## hexagonal FeTe (P63/mmc)
SevenNet-l3i5 (machine-learned potential) results
volume: 18.5 Å³ per atom
experiment: volume 17.67 Å³/atom (diffraction)

## Hf2N (P42/mnm)
GGA-PBE results
average DOS within approximately ±0.4 eV of the Fermi level: 0.422 states/eV per atom

## Ba2ZrTiO6 (barium zirconium titanium oxide) (P4/mmm, tetragonal), 1 + 1 superlattice
PBEsol+SOC results
remark: doubtful
orientationally averaged effective hole mass (harmonic average): 1.266 m₀

## intermetallic CoNiCu2Al4 (P4/mmm, tetragonal), 2 + 2 superlattice
GGA-PBE results
crystal density: 5.815 g/cm³
average nearest-neighbour interatomic distance: 2.513 Å
a-axis length: 2.902 Å
lattice constant c: 23.92 Å
average distance from Co to its 8 nearest neighbors: 2.477 Å
average distance from Ni to its 8 nearest neighbors: 2.502 Å

## LaYNi2C4 (lanthanum yttrium nickel carbide) (Pmm2, orthorhombic), 1 + 1 superlattice
GGA-PBE results
volume: 13.2 Å³ per atom

## TiNbCN (P3m1, trigonal)
r²SCAN results
E_form: -1.18 eV/atom

## LiCdB2 (lithium cadmium boride) (P-3m1, trigonal), 2 + 2 superlattice
GGA-PBEsol results
average DOS within approximately ±0.4 eV of the Fermi level: 0.180 states/eV per atom

## AlCNi3 (Pm-3m, cubic)
DFT-LDA results
remark: doubtful: it includes the strain energy of another functional's geometry
E_form: -0.23 eV/atom

## intermetallic TiFeSn (F-43m, cubic)
GGA-PBE results
a-axis length: 6.037 Å
crystal density: 6.713 g/cm³
average nearest-neighbour interatomic distance: 2.614 Å
average distance from Fe to its 8 nearest neighbors: 2.614 Å
experiment: a = 6.33 Å (diffraction)

## WGeSi (I4mm, tetragonal)
TPSS results
remark: doubtful: it includes the strain energy of another functional's geometry
E_form: -0.18 eV/atom

## AgAlSeS (I212121, orthorhombic), 1 + 1 superlattice
GGA-PBEsol results
crystal density: 4.584 g/cm³
average nearest-neighbour interatomic distance: 2.361 Å
a-axis length: 5.683 Å
lattice constant b: 5.841 Å
lattice constant c: 10.73 Å
average distance from S to its 4 nearest neighbors: 2.390 Å

## SiC3 (P-4m2)
PBEsol+D3 results
volume: 7.9 Å³ per atom

## intermetallic Co2AuZn (C2/m, monoclinic)
GGA-PBE results
theoretical VBM–CBM gap: 0.00 eV

## Zn2GeSe2S2 (Fmm2, orthorhombic), 1 + 1 superlattice
DFT-LDA results
volume: 21.3 Å³ per atom

## Ga4PAsBi2 (Cm)
DFT-LDA results
volume: 26.1 Å³ per atom

## L10 NiPd (P4/mmm, tetragonal), 1 + 1 superlattice
MEAM (force field) results
volume: 13.1 Å³ per atom

## InGaSb2 (C222)
PET-OMat-S (machine-learned potential) results
E_form: 0.02 eV/atom

## Ta3Nb3Sb2 (R32), 1 + 1 superlattice
r²SCAN results
theoretical VBM–CBM gap: 0.00 eV

## intermetallic BaAgBi (P63/mmc, hexagonal)
HSE results
theoretical VBM–CBM gap: 0.00 eV

## WS2 (tungsten sulfide), 2D sheet, two layers, parallel, S over S
HSE results
theoretical VBM–CBM gap: 2.28 eV

## Al3Ga3As2Sb4 (Pm, monoclinic), 1 + 1 superlattice
PET-OMat-S (machine-learned potential) results
modulus of rigidity (Hill average): 30.46 GPa
aggregate Young's modulus Y (VRH): 76.01 GPa

## 4H-ZnSe (P63mc, hexagonal)
DFT-LDA results
volume: 21.8 Å³ per atom
experiment: ZnSe (F-43m): volume 22.55 Å³/atom (diffraction)

## In2Te3, sheet
rVV10 results
remark: doubtful: it includes the strain energy of another functional's geometry
E_form: -0.11 eV/atom

## intermetallic TiNbRu2Al4 (P-4m2, tetragonal)
GGA-PBE results
average DOS within approximately ±0.4 eV of the Fermi level: 0.410 states/eV per atom

## YAl2SiGe (P-3m1, trigonal), 2 + 2 superlattice
GGA-PBEsol results
E_form: -0.43 eV/atom

## In2GaAlSb2As2 (P-4m2, tetragonal), 4 + 4 superlattice
r²SCAN results
E_form: -0.31 eV/atom

## Ga2SeS, 2D sheet, two layers, turned 180°, S over Ga
PBE+D3(BJ) results
bilayer E_bind per unit area: 0.288 J/m2

## Bi2SeTe2, sheet, two layers, parallel, Te over Se
r²SCAN+D3(BJ) results
remark: doubtful
IP: 6.01 eV

## W2CrMoN4 (tungsten chromium molybdenum nitride) (P-3m1, trigonal), 1 + 1 superlattice
MACE-MPA-0 (machine-learned potential) results
E_form: -0.35 eV/atom

## Ag2AlGaTe4 (silver aluminum gallium telluride) (P3m1, trigonal), 2 + 2 superlattice
GGA-PBEsol results
E_form: -0.16 eV/atom

## Ga2Al2SiCO2 (P3m1), 1 + 1 superlattice
GGA-PBEsol results
crystal density: 3.928 g/cm³
average nearest-neighbour interatomic distance: 1.979 Å
a-axis length: 3.356 Å
lattice constant c: 11.51 Å
average distance from C to its 4 nearest neighbors: 1.963 Å
average distance from Si to its 4 nearest neighbors: 2.435 Å

## SnGeSeS (Pm, monoclinic), 3 + 3 superlattice
CHGNet 0.3.0 (machine-learned potential) results
remark: doubtful: it relaxed to a cell whose proportions differ from the given one's by over 8%
volume: 25.1 Å³ per atom